InNa3P2O8 (C2/m, no. 12), neutral v_O (site 1 of 3), simulation box of 42 atoms by DFT-r2SCAN -> computed widest DOS gap near the Fermi level E_F 3.631 eV, computed highest occupied to lowest unoccupied eigenvalue gap 3.631 eV
SnZr4Se10, Sc_Zr (site 1 of 2) in a sheet, doped with 6.25% scandium by DFT-HSE06 -> computed widest DOS gap near the Fermi level E_F 0.998 eV, computed highest occupied to lowest unoccupied eigenvalue gap 0.000 eV
SrKBr3 (R-3, no. 148), Se_Br, doped with 4.17% selenium by DFT-PBEsol -> computed widest DOS gap near the Fermi level E_F 3.260 eV, computed highest occupied to lowest unoccupied eigenvalue gap 0.437 eV
Zn3CdS2Te2 (P3m1, no. 156), neutral v_S (next to 3 Cd and 1 Zn), simulation box of 32 atoms by DFT-HSE06 -> computed widest DOS gap near the Fermi level E_F 1.121 eV, computed highest occupied to lowest unoccupied eigenvalue gap 1.121 eV
AlCd2LiSe4 (I-4, no. 82), neutral Li_Cd (site 2 of 2), simulation box of 40 atoms by DFT-HSE06 (remark: doubtful: the run may have ended in a false, metastable or unconverged electronic or spin state) -> computed widest DOS gap near the Fermi level E_F 2.792 eV, computed highest occupied to lowest unoccupied eigenvalue gap 0.000 eV
SnCdCs2Cl6 (Fm-3m, no. 225), I_Cl, sublattice concentration 1/18 by DSH+SOC -> computed widest DOS gap near the Fermi level E_F 3.580 eV, computed highest occupied to lowest unoccupied eigenvalue gap 3.580 eV
InGa6P3As4 (Cm), Al substituting for Ga (site 1 of 6), 1 in 18 by DFT-HSE06 -> computed widest DOS gap near the Fermi level E_F 1.470 eV, computed highest occupied to lowest unoccupied eigenvalue gap 1.470 eV
CdPb2Se2Te (P-3m1, no. 164), neutral Te_Pb, simulation box of 24 atoms by DFT-HSE06 -> computed widest DOS gap near the Fermi level E_F 0.865 eV, computed highest occupied to lowest unoccupied eigenvalue gap 0.865 eV
HgCd4S2Se3 (P1, no. 1), P_S (next to 4 Cd), sublattice concentration 1/6 by DFT-HSE06 -> computed widest DOS gap near the Fermi level E_F 1.086 eV, computed highest occupied to lowest unoccupied eigenvalue gap 0.000 eV
ZnMg5N4 (Pmmn, no. 59), S_N (6-fold site), sublattice concentration 1/16 by DFT-HSE06 -> computed widest DOS gap near the Fermi level E_F 1.916 eV, computed highest occupied to lowest unoccupied eigenvalue gap 0.000 eV
CdRaSbF (P4/nmm, no. 129), neutral Ra_Cd, simulation box of 32 atoms by DFT-HSE06 -> computed widest DOS gap near the Fermi level E_F 1.050 eV, computed highest occupied to lowest unoccupied eigenvalue gap 1.050 eV
NbTaMgBa3O9 (P3m1, no. 156), neutral Ba_i, simulation box of 30 atoms by DFT-PBEsol -> computed widest DOS gap near the Fermi level E_F 1.733 eV, computed highest occupied to lowest unoccupied eigenvalue gap 0.000 eV
1T-hafnium(IV) sulfide (P-3m1, no. 164) by optB86b-vdW+U -> computed widest DOS gap near the Fermi level E_F 1.026 eV, computed highest occupied to lowest unoccupied eigenvalue gap 1.026 eV [observed: band gap 1.96 eV (1T octahedral layered)]
MgH4O2At2 (C2/m, no. 12), S_O, sublattice concentration 1/8 by MS-PBEl -> computed widest DOS gap near the Fermi level E_F 3.112 eV, computed highest occupied to lowest unoccupied eigenvalue gap 3.112 eV
delafossite CuYO2 (R-3m, no. 166), Rh_Cu, sublattice concentration 1/7 by DFT-r2SCAN (remark: doubtful) -> computed widest DOS gap near the Fermi level E_F 1.485 eV [observed: undoped CuYO2 (phase not stated): optical gap 3.5 eV]
zinc-blende gallium mononitride (F-43m, no. 216), Te_Ga, sublattice concentration 1/16 by DFT-r2SCAN (remark: doubtful: the moment doesn't fit the electron count, so bands are partly filled on this k-mesh) -> computed widest DOS gap near the Fermi level E_F 1.002 eV, computed highest occupied to lowest unoccupied eigenvalue gap 0.000 eV [observed: undoped GaN (cubic, F-43m): band gap 3.23 eV (300 K)]
Ti3HfO8 (Cm, no. 8), neutral v_O (site 5 of 8), simulation box of 36 atoms by DD-RSH-CAM -> computed widest DOS gap near the Fermi level E_F 3.194 eV, computed highest occupied to lowest unoccupied eigenvalue gap 1.675 eV
W2Mo2S5Se3 (Cm) by B3LYP -> computed widest DOS gap near the Fermi level E_F 1.623 eV, computed highest occupied to lowest unoccupied eigenvalue gap 1.623 eV
ZrHf4S2Se8 (P3m1, no. 156), neutral v_Se (site 6 of 8), simulation box of 45 atoms by r2SCAN+D3(BJ)-ATM (remark: doubtful) -> computed widest DOS gap near the Fermi level E_F 0.376 eV
hexagonal gallium monotelluride (P63/mmc, no. 194) by HSE06+D3(BJ) -> computed widest DOS gap near the Fermi level E_F 0.592 eV, computed highest occupied to lowest unoccupied eigenvalue gap 0.592 eV [observed: GaTe (P63/mmc): smallest direct gap 1.45 eV (film, optical transmission)]
CdPb5S6 (C2/m, no. 12), Bi_Pb (site 3 of 3), sublattice concentration 1/15 by r2SCAN+SOC -> computed widest DOS gap near the Fermi level E_F 0.625 eV, computed highest occupied to lowest unoccupied eigenvalue gap 0.000 eV
TiBaN2 (P4/nmm, no. 129), neutral v_Ti, simulation box of 32 atoms by DD-RSH-CAM (remark: doubtful: the moment doesn't fit the electron count, so bands are partly filled on this k-mesh) -> computed widest DOS gap near the Fermi level E_F 1.633 eV, computed highest occupied to lowest unoccupied eigenvalue gap 0.000 eV, cell spin magnetic moment 2.5 μ_B, maximum atom-resolved spin moment 0.868 μ_B
AlLaBaS4 (P21/m, no. 11), Si_Al, sublattice concentration 1/4 by DFT-HSE06 -> computed widest DOS gap near the Fermi level E_F 2.551 eV, computed highest occupied to lowest unoccupied eigenvalue gap 0.000 eV
ScIn4AlN6 (C2), neutral In vacancy (site 3 of 4), 36-atom cell by r2SCAN0 -> computed widest DOS gap near the Fermi level E_F 1.903 eV, computed highest occupied to lowest unoccupied eigenvalue gap 1.903 eV, cell spin magnetic moment 3 μ_B, maximum atom-resolved spin moment 0.714 μ_B
Al2Mg2S2Se3, nanosheet by DFT-HSE06 -> computed widest DOS gap near the Fermi level E_F 2.489 eV, computed highest occupied to lowest unoccupied eigenvalue gap 2.489 eV
Zn3CdO4 (P-43m, no. 215), F_O, sublattice concentration 1/16 by DFT-HSE06 -> computed widest DOS gap near the Fermi level E_F 1.638 eV, computed highest occupied to lowest unoccupied eigenvalue gap 0.000 eV [observed: Zn3CdO4 (alloy, P63mc): band gap 2.46 eV (film, near-band-edge luminescence)]
Al5As2Sb3 (Cm, no. 8), P_Sb (site 2 of 2), sublattice concentration 1/9 by optB88-vdW -> computed widest DOS gap near the Fermi level E_F 1.139 eV, computed highest occupied to lowest unoccupied eigenvalue gap 1.139 eV
B-V2O5 (C2/c), Cl substituting for O (site 1 of 3), 5% Cl by DFT-HSE06 (remark: doubtful) -> computed widest DOS gap near the Fermi level E_F 1.293 eV [observed: undoped V2O5 (Pmmn): band gap 2.1 eV]
Pb5CdSe3Te3 (P1), Sb substituting for Te (next to 1 Cd and 5 Pb), 1 in 6 by DFT-HSE06 -> computed widest DOS gap near the Fermi level E_F 0.812 eV, computed highest occupied to lowest unoccupied eigenvalue gap 0.000 eV
stannite-type SnCdCu2Te4, Ag_Cu, sublattice concentration 1/8 by DFT-HSE06 (remark: doubtful) -> computed widest DOS gap near the Fermi level E_F 0.655 eV
Ga7InSe6S2 (P3m1, no. 156), Pb_In, sublattice concentration 1/4 by HSE06+D3(BJ) (remark: doubtful) -> computed widest DOS gap near the Fermi level E_F 0.542 eV, cell spin magnetic moment 0.500 μ_B, maximum atom-resolved spin moment 0.115 μ_B
C-type lanthanum(III) oxide, Na_La (site 1 of 2), sublattice concentration 1/16 by DFT-HSE06 -> computed widest DOS gap near the Fermi level E_F 4.333 eV, computed highest occupied to lowest unoccupied eigenvalue gap 0.000 eV, cell spin magnetic moment 2 μ_B, maximum atom-resolved spin moment 0.207 μ_B [observed: La2O3 (C-form, Ia-3): optical gap 5.6 eV (film, onset of strong absorption, UV absorption edge)]